DFT results

Crystal  Symmetry  Theory  Result  experiment
Ca2InRuO6  C2/m  DFT (r2SCAN)  second-order elastic constant C$_{44}$ 75.5 GPa; second-order elastic constant C$_{55}$ 78.6 GPa; second-order elastic constant C$_{66}$ 36.7 GPa; second-order elastic constant C$_{15}$ -1.7 GPa; second-order elastic constant C$_{25}$ -16.1 GPa; second-order elastic constant C$_{35}$ -20.7 GPa  -
TaS2  Fmm2  r²SCAN+rVV10  mean atomic volume 19.9 Å^3/atom  TaS2 (P63/mmc): volume = 19.18 Å³/atom (diffraction)